Simulation summary

vdW-DF-cx gives tetragonal zirconium dioxide (ZrO2) (P4_2/nmc, tetragonal) a theoretical band gap of 3.91 eV. Experiment gives it a band gap of 5.8 eV (tetragonal).
PBE predicts that Fe2Pt3Ni3 (P-4m2) (-2% biaxial strain in the (001) plane) has a density of states within about 0.2 eV of the Fermi level of 0.790 states/eV per atom, a spin polarisation near the Fermi level of -55.76 % and a largest spin moment on one atom of 3.118 μB.
PBE predicts that HCrO2 (Pnma) has a shear modulus (Hill average) of 84.75 GPa, a Young's modulus (Hill average) of 210.8 GPa, a Poisson's ratio (Hill average) of 0.243, a longitudinal speed of sound in a polycrystal of 7.683 km/s, a transverse speed of sound in a polycrystal of 4.475 km/s and an elastic Debye temperature of 728.9 K.
PBEsol predicts that Ta2O4Te (C2/m) (at 6 GPa) (remark: doubtful) has a density of states within about 0.2 eV of the Fermi level of 0.118 states/eV per atom.
LDA gives tetragonal MoWO6 (P4/mmm, tetragonal) (remark: doubtful: it includes the strain energy of another functional's geometry) a formation energy of -2.32 eV per atom.
GLLB-SC predicts that trigonal Mo2STe3 (P3m1, trigonal) (biaxial ε∥ = +1%, (0001) plane) (remark: doubtful: the gap is so narrow that the bands may be inverted) has a hole mass (harmonic mean over directions) of 1.088 m_e.
SevenNet-0 (machine-learned potential) predicts that rhombohedral Pt3CaSrO8 (R3m, rhombohedral) has a shear modulus (Hill average) of 38.89 GPa, a Young's modulus (Hill average) of 105.5 GPa, an elastic constant C11 of 205.5 GPa, an elastic constant C12 of 121.2 GPa, an elastic constant C13 of 84.35 GPa and an elastic constant C33 of 146.7 GPa.
PBE predicts that monoclinic NbLaBa2O6 (C2/m, monoclinic) (+2% biaxial (100) strain at constant perpendicular cell length) has an electron effective mass of 0.87 electron masses.
PBEsol gives orthorhombic Nb4Ta4SiCN4 (C222, orthorhombic) (biaxial ε∥ = -1.5%, (001) plane) a theoretical band gap of 0.00 eV.
PBE predicts that trigonal TaSiC2 (P3m1, trigonal) (biaxial ε∥ = +1%, (0001) plane) has a volume of 12.6 Å³ per atom.
r2SCAN predicts that rhombohedral MoZrN2 (R-3m, rhombohedral) (under 5 GPa pressure) has a lattice constant a of 3.181 Å, a lattice constant c of 14.89 Å, a density of 8.214 g/cm³, a mean distance to the nearest neighbour of 2.216 Å, a shortest distance from N to its first shell of neighbours of 2.216 Å and a longest distance from N to its first shell of neighbours of 2.217 Å.
HSE06@PBE gives rhombohedral NbTaLi2O6 (R3, rhombohedral) (-0.8% strain applied along the [11-20] axis) a theoretical band gap of 5.45 eV.
LDA predicts that MoN (P63/mmc) (+2% biaxial strain in the (0001) plane) has a lattice constant a of 2.874 Å, a lattice constant c of 11.10 Å, a density of 9.196 g/cm³, a mean distance to the nearest neighbour of 2.150 Å, a shortest distance from Mo to its first shell of neighbours of 2.136 Å and a longest distance from Mo to its first shell of neighbours of 2.191 Å. As measured, unstrained MoN (hexagonal) has a density of 9.18 g/cm³ (theoretical density).
LDA predicts that In2AlGaO6 (R3) has an electron effective mass of 0.23 electron masses.
r2SCAN gives tetragonal AgCsF3 (I4/mcm, tetragonal) (biaxial ε∥ = +2.4%, (001) plane) a volume of 18.0 Å³ per atom. Experimentally, unstrained AgCsF3 (I4/mcm) has a volume of 17.94 Å³/atom (diffraction).
RPBE gives NbVO5 (Cm) (-2.4% biaxial strain in the (001) plane) (remark: doubtful) a hole mass (harmonic mean over directions) of 2.216 m_e.
PBE gives orthorhombic CuSeS (Pca2_1, orthorhombic) (biaxial ε∥ = +2%, (001) plane) a longest distance from Se to its first shell of neighbours of 2.215 Å and a strain normal to the (001) plane of -2.016 %.
PBE predicts that L10 NiFe (-3% strain along the [110] axis, no transverse cell relaxation) has a density of states within about 0.2 eV of the Fermi level of 0.615 states/eV per atom, a mean Fermi velocity of 4.577 10⁵ m/s, a spin polarisation near the Fermi level of -19.84 %, a largest spin moment on one atom of 2.478 μB, an energy relative to the unstrained cell of 7.932 meV/atom and a uniaxial stress, positive in tension of -7.694 GPa. When unstrained NiFe (alloy, Fm-3m) is measured, the ordered moment is 2.6 μB (for Fe, neutron diffuse scattering).
PBE gives monoclinic SnGeSb4Te8 (Cm, monoclinic) (+2% strain applied along the [001] axis) a theoretical smallest direct gap of 0.188 eV.
PBEsol predicts that tetragonal Al2NP (P-4m2, tetragonal) (lattice fixed to that of Ga2NP) has a mean distance to the nearest neighbour of 2.088 Å and a mean distance from the Al site to its 4 nearest neighbours of 2.164 Å.
LDA gives trigonal Pb2AlCo2 (P-3m1, trigonal) (+2% biaxial (0001) strain at constant perpendicular cell length) a density of states within about 0.2 eV of the Fermi level of 0.872 states/eV per atom, an energy relative to the unstrained cell of 9.267 meV/atom and a mean in-plane stress, positive in tension of 4.146 GPa.
MACE-MPA-0 (machine-learned potential) predicts that beta-silicon nitride (P6_3/m, hexagonal) (input structure in space group P63/m) has an elastic constant C44 of 110.6 GPa. Measurements on Si3N4 (P63/m) find a C44 of 108 GPa (β, single crystal).
PBE gives pyrite-type platinum diantimonide (Pa-3, cubic) (biaxial ε∥ = +1%, (001) plane) a density of states within about 0.4 eV of the Fermi level of 0.220 states/eV per atom, an energy relative to the unstrained cell of 3.443 meV/atom and a mean in-plane stress, positive in tension of 2.249 GPa.
PET-MAD-S 1.6 (machine-learned potential) gives CsCl-type LiAg (Pm-3m) a volume of 15.6 Å³ per atom. Measurements on it find a volume of 15.90 Å³/atom (diffraction).
PET-OMAD-S+D3(BJ) (machine-learned potential) gives trigonal GaIn3Se3S (P3m1, trigonal) (biaxial ε∥ = +0.8%, (0001) plane) (remark: without LO-TO splitting) a highest zone-center phonon of 280 cm⁻¹.
MACE-MPA-0 (machine-learned potential) gives rhombohedral Mg2GeSiO6 (R3, rhombohedral) (remark: without LO-TO splitting) a highest zone-center phonon of 712 cm⁻¹.
PBEsol predicts that hexagonal InLaGe (P-6m2, hexagonal) has a volume of 25.9 Å³ per atom.
PBE+U gives NaNiSi3O8 (P-1) a volume of 13.5 Å³ per atom.
PET-MAD-S 1.6 (machine-learned potential) gives CuTlSn2P4 (I-4) a bulk modulus of 68 GPa.
PBE gives Hg5SSe4 (R3m) (+1% uniaxial strain along [0001]) an energy relative to the unstrained cell of 0.519 meV/atom and a uniaxial stress, positive in tension of 0.554 GPa.
r2SCAN+rVV10 predicts that 1T-titanium diselenide has a density of states within about 0.2 eV of the Fermi level of 0.199 states/eV per atom and a mean Fermi velocity of 3.415 10⁵ m/s.
PBE+U predicts that Li2VSiO5 (P4/nmm) has a theoretical gap between filled and empty bands at the mesh's k-points, which can be wider than the band gap (0 if under 0.1 eV) of 2.41 eV.